DFT results

Formula & Space group & Case & Method & Result & lab value \\
\hline
HgAsP & I2_12_12_1, No. 24 & - & r2SCAN+rVV10 & mean atomic volume 23.6 A^3/atom & - \\
SnZrO4 & Cmmm, No. 65 & temperature: 300 & r2SCAN & κ_L along the highest-κ direction at 300 K (r2SCAN, BTE) 39.28 W m⁻¹ K⁻¹; isotopically pure average lattice thermal conductivity at 300 K (r2SCAN, BTE) 30.29 W m⁻¹ K⁻¹; four-phonon contribution to the total scattering rate of heat-carrying phonons at 300 K (BTE, r2SCAN) 3.8 %; MFP below which phonons contribute 50% of κ_lat at 300 K (r²SCAN, BTE) 63.2 nm; BTE-calculated LTC along the a axis at 300 K using r2SCAN 25.34 W m⁻¹ K⁻¹; κ_lat,b (300 K, BTE, r2SCAN) 23.71 W m⁻¹ K⁻¹ & - \\
Zn2MgO3 & Immm, No. 71 & - & r2SCAN & formation energy -2.01 eV atom⁻¹ & - \\
ordered WGe0.5Si1.5 & P4mm, No. 99 & - & r2SCAN & formation energy -0.18 eV atom⁻¹ & - \\
RbKTa2O6 & R3m & - & HSE06 & calculated E_g^dir 3.73 eV & - \\
GaSbHBr & P3m1, No. 156 & - & r2SCAN & calculated Kane energy E_P of the lowest direct interband transition 10.79 eV & - \\
zirconium tungstate & P2_13, No. 198 & - & HSE06 & calculated E_g^dir 5.27 eV & optical gap 4.0 eV (at an unstated temperature) \\
LaBiTc2O10 & Pc & gap: HSE06, wavelength: 589, thickness: 500 & an independent-particle absorption spectrum (r2SCAN, shifted to HSE06's gap) & calculated absorption onset offset E_onset − E_g 0.05 eV; n at 589 nm 2.25; double refraction for 589 nm light 0.029 & - \\